We ran DD-RSH-CAM on AsF₃ (Ama2) and found that its calculated E_gap is 9.69 eV.
When Pb4HgSe5 (R-3m) is calculated with r2SCAN, the directionally averaged hole effective mass (harmonic mean) is 0.337 m_e.
When Mg3Pd4Ga2 (P-3m1) is calculated with HSE06, the cell volume per atom is 15.6 Å³/atom.
We ran LDA on RbLi3S2 (C2/m) and found that its cell volume per atom is 19.1 Å³/atom.
We ran HSE06 on Cu2AgInTiSe4 (P-42m) and found that its calculated E_gap is 2.00 eV.
When NiFe₂W (P4/mmm) (under biaxial strain of -1.6% in the (001) plane) is calculated with r2SCAN, the density of states within about 0.2 eV of the Fermi energy is 0.519 states/eV per atom, the Fermi-surface average of v_F is 3.752 10⁵ m/s, the near-E_F spin polarization is -33.68 %, the largest atomic spin magnetic moment is 1.735 μ_B, the orbital part of the moment on the most strongly magnetic element is 0.040 μ_B and the energy difference ΔE with respect to the unstrained lattice is 6.953 meV/atom.
We ran PBEsol on AlB₅N₆ (P3m1) (at a pressure of 9 GPa) and found that its (V − V_0)/V_0 is -2.546 %.
We ran PBEsol on Si2ZrGeO8 (I-42m) (remark: doubtful) and found that its directionally averaged hole effective mass (harmonic mean) is 1.580 m_e.
We ran PBEsol on Pd2Cu3Au3 (P2/m) and found that its density of states within about 0.2 eV of the Fermi energy is 0.429 states/eV per atom.
We ran EAM (force field) on Cu3Mg (Pm-3m) and found that its cell volume per atom is 14.8 Å³/atom.
When PtCo₃Ni₃Mn (P4mm) is calculated with PET-OMat-S (machine-learned potential), the formation energy is -0.07 eV atom⁻¹.
When Ta₄Sc₅S (I4/mmm) is calculated with PET-OMat-S (machine-learned potential), the single-crystal elastic constant C44 is 38.78 GPa, the Poisson's ratio ν_H in the Hill approximation is 0.265, the longitudinal acoustic velocity (polycrystalline average) is 4.217 km/s, the aggregate shear-wave velocity V_S is 2.384 km/s and the θ_D from the mean sound velocity is 285.6 K.
We ran r2SCAN on filled beta-cristobalite-type TaCsN₂ (Fd3̄m) and found that its strong-absorption onset (α = 10 μm⁻¹) is 2.700 eV, its power reflection coefficient at 589 nm is 21.64 %, its real part of the complex refractive index at 589 nm is 2.740, its k at 589 nm is 0.000, its real part of the complex refractive index at 193 nm is 2.041 and its k at 193 nm is 0.642.
We ran RPA@r2SCAN on CoB₂PbO₆ (R3̄) and found that its formation energy is -1.83 eV atom⁻¹.
When Zn₃PdBa (Pm3̄m) (at a pressure of 6 GPa) is calculated with WC, the density of states within about 0.2 eV of the Fermi energy is 0.524 states/eV per atom.
We ran PBEsol on CsBaHgBi (F-43m) and found that its directionally averaged hole effective mass (harmonic mean) is 0.332 m_e, its arithmetic mean of the Voigt and Reuss shear moduli is 11.39 GPa, its polycrystalline Young's modulus (Hill) is 29.06 GPa, its single-crystal elastic constant C11 is 32.33 GPa and its single-crystal elastic constant C12 is 16.20 GPa.
When Fe₃Se (Cmcm) is calculated with MACE-MPA-0 (machine-learned potential), the formation energy is 0.15 eV atom⁻¹.
We ran PBEsol on Mo6Co7 (R-3m) (+2.4% uniaxial strain along [0001], other dimensions held) and found that its density of states within about 0.4 eV of the Fermi energy is 1.238 states/eV per atom, its near-E_F spin polarization is -5.09 %, its largest atomic spin magnetic moment is 0.994 μ_B, its energy difference ΔE with respect to the unstrained lattice is 10.93 meV/atom and its longitudinal stress in uniaxial tension (+) or compression (−) is 11.91 GPa.
When In4GaAsSb4 (Imm2) is calculated with HSE06, the calculated E_gap is 0.18 eV.
We ran HSE06 on In₂Si₂O₇ (Fd3̄m) (at a pressure of 5 GPa) and found that its cell length a is 9.360 angstrom, its density is 6.445 g/cc, its mean nearest-neighbor separation is 1.850 angstrom, its shortest center-to-vertex distance in the Si coordination polyhedron is 1.784 angstrom, its first-shell Si bond distance (max.) is 1.784 angstrom and its (V − V_0)/V_0 is -1.859 %. Experimentally, In2Si2O7 (C2/m) at ambient pressure has a density of 5112 kg/m³. Experimentally, In2Si2O7 (Fd-3m) at ambient pressure has a = 9.413 Å (powder, X-ray diffraction).
We ran PBEsol on Ni₄PtPd₂Fe (P2/m) (remark: doubtful: it relaxed to a cell whose proportions differ from the given one's by over 8%) and found that its density of states within about 0.4 eV of the Fermi energy is 1.157 states/eV per atom, its near-E_F spin polarization is -48.80 %, its largest atomic spin magnetic moment is 3.135 μ_B and its total-energy difference E − E(ordered Pmmm) is 3.037 meV/atom.
We ran r2SCAN+rVV10 on MoSn₂Se₂Te₄ (P3m1) and found that its density of states within about 0.2 eV of the Fermi energy is 0.366 states/eV per atom.
When NaCuZrSe3 (Cmcm) is calculated with r2SCAN, the formation energy is -1.25 eV atom⁻¹.
We ran r2SCAN on RhCoAs₂ (Pmn2₁) and found that its aggregate shear-wave velocity V_S is 2.828 km/s and its θ_D from the mean sound velocity is 386.5 K.